Computed values

- PbSnSSe (space group P4/mmm, No. 123): DFT-PBE E_form -0.47 eV/atom
- Pb2ZrSnO6 (space group P4mm, No. 99): DFT-PBE E_form -1.92 eV/atom
- Hf2ZrS5Se (space group P3m1): PBE+D3(BJ) E_form -1.64 eV/atom
- Cd5HgTe6 (space group P3m1, No. 156): DFT (LDA) E_form -0.33 eV/atom
- Y2CoMnO6 (space group P-6m2, No. 187): DFT-PBE E_form -2.43 eV/atom
- In2NP (space group P3m1): SevenNet-0 (machine-learned potential) E_form 0.11 eV/atom
- CdSnO3 (space group R32, No. 155): MACE-MPA-0+D3(BJ) (machine-learned potential) E_form -1.63 eV/atom
- ScGaO3 (space group P63/mmc): SevenNet-l3i5 (machine-learned potential) E_form -2.69 eV/atom
- Al2NI (space group P-6m2, No. 187): r2SCAN+rVV10 E_form -0.33 eV/atom
- VNbS2Se2 (space group P3m1, No. 156): r2SCAN+D3(BJ)-ATM (remark: doubtful: it includes the strain energy of another functional's geometry) E_form -1.03 eV/atom
- rutile NbO2: DFT (r2SCAN) (remark: doubtful: it includes the strain energy of another functional's geometry) E_form -2.80 eV/atom; vs measured: formation enthalpy = -797 kJ/mol (rutile type)
- PbCdSSe (space group Amm2, No. 38): rev-vdW-DF2 E_form -0.40 eV/atom
- In2PSb (space group R3m, No. 160): DFT-PBE E_form -0.12 eV/atom
- GaBAs2 (space group P-6m2, No. 187): rev-vdW-DF2 E_form 0.67 eV/atom
- La2GaAlS6 (space group C2/m, No. 12): DFT (LDA) E_form -1.56 eV/atom
- CsCl-type IrAl: DFT (LDA) E_form -0.94 eV/atom; vs measured: formation enthalpy = -185.5 kJ/mol (powder, direct synthesis calorimetry)